According to r2SCAN meta-GGA, V2Ru3Zn (#123) has an electronic density of states near the Fermi level (within about 0.2 eV) of 0.610 states/eV per atom, a ħω_p (directional average) of 3.427 eV, a basal-plane Drude plasma energy ħω_p of 4.112 eV, a c-axis unscreened plasma energy of 1.195 eV, an orientation-averaged ρλ product of 17.23 10⁻¹⁶ Ω m² and a bulk resistivity × MFP, basal plane of 11.86 10⁻¹⁶ Ω m².

According to r2SCAN meta-GGA, MnWO4 (P-1) (remark: not the ground state) has a volume per atom of 11.4 A^3/atom. Experiment gives MnWO4 (P2/c) a volume of 11.58 Å³/atom (diffraction).

According to DFT (PBEsol), Zr3TiN4O2 (#8) (remark: doubtful) has a low-frequency dielectric constant of 48.6.

At the DFT (PBEsol) level, MoIr5 (Cmmm) (at 16 GPa) shows a wavenumber of the lowest-lying optical phonon at the Brillouin zone centre (negative if imaginary) of 124.6 cm-1.

According to r2SCAN meta-GGA, Cd2SnSe2S2 (#42) has an average distance between S and its 3 nearest neighbours of 2.507 angstrom.

At the HSE06 hybrid DFT level, Sc2AuIn (#123) shows an incompressibility of 89 GPa.

According to WC, SnSi7 (#156) has an electronic density of states near the Fermi level (within about 0.2 eV) of 0.100 states/eV per atom.

At the DFT (PBEsol) level, Ti4CuHg3 (#139) shows an electronic density of states near the Fermi level (within about 0.4 eV) of 1.159 states/eV per atom, a spin polarization P close to the Fermi level of -5.19 %, a highest phonon frequency at q = 0 for the cell used in the calculation of 256.1 cm-1, a largest atomic spin magnetic moment of 0.344 Bohr magnetons and an alloy formation enthalpy from the P4/mmm parent compounds TiHg and TiCu of 35.96 meV atom⁻¹.